## ZrWMo2N4 (P2/m, monoclinic), (010) in-plane biaxial strain of +1%
DFT (PBE) results
volume: 11 Å³/atom

## Mo4SSe7 (P3m1, trigonal), (0001) in-plane biaxial strain of +1%
GFN1-xTB (tight binding) results
remark: doubtful: it relaxed to a cell whose proportions differ from the given one's by over 8%
volume: 20 Å³/atom

## CeO (Fm-3m, cubic)
MS2 results
volume: 15 Å³/atom

## WPt (P4/mmm, tetragonal)
DFT (LDA) results
volume: 15 Å³/atom

## chalcopyrite BeSnAs2 (I-42d, tetragonal), ε_[110] = +1%, uniaxial
DFT (PBEsol) results
volume: 22 Å³/atom

## AlB2P3 (P3m1, trigonal)
PET-OMAD-S (machine-learned potential) results
volume: 14 Å³/atom

## AlAg (C2/m, monoclinic)
PET-MAD-S 1.6 (machine-learned potential) results
volume: 16 Å³/atom
expt.: AlAg (R-3m): volume = 17.18 Å³/atom (diffraction)

## Cu8O3S (P-42m, tetragonal), ε_[110] = -2%, uniaxial
DFT (PBEsol) results
volume: 14 Å³/atom

## C36 NbCo2, at 10 GPa
DFT (r2SCAN) results
volume: 12 Å³/atom
expt.: NbCo2 (Fd-3m) at ambient pressure: volume = 12.95 Å³/atom (diffraction)

## PbGeSTe (R3m)
revTPSS results
volume: 27 Å³/atom

## YNbO4 (P2_1/c, monoclinic), ε_[001] = +2.4%, uniaxial
DFT (PBE) results
volume: 13 Å³/atom
expt.: unstrained YNbO4 (C2/c): volume = 12.22 Å³/atom (diffraction)

## SnSi2O6 (C2), -1.2% biaxial strain in the (010) plane
DFT (PBE) results
volume: 15 Å³/atom

## NbMoN2 (Cm, monoclinic), (001) in-plane biaxial strain of -2%
PET-MAD-S 1.6 (machine-learned potential) results
volume: 10 Å³/atom

## RuCoNiPdSi8 (R3m, rhombohedral)
DFT (PBE) results
volume: 14 Å³/atom

## cubic PbHfO3 (Pm-3m), at 3 GPa
DFT (PBE) results
volume: 14 Å³/atom
expt.: PbHfO3 (Pbam) at ambient pressure: volume = 14.12 Å³/atom (diffraction)

## AlB7N8 (Imm2, orthorhombic)
GFN1-xTB (tight binding) results
remark: doubtful: it relaxed to a cell whose proportions differ from the given one's by over 8%
volume: 11 Å³/atom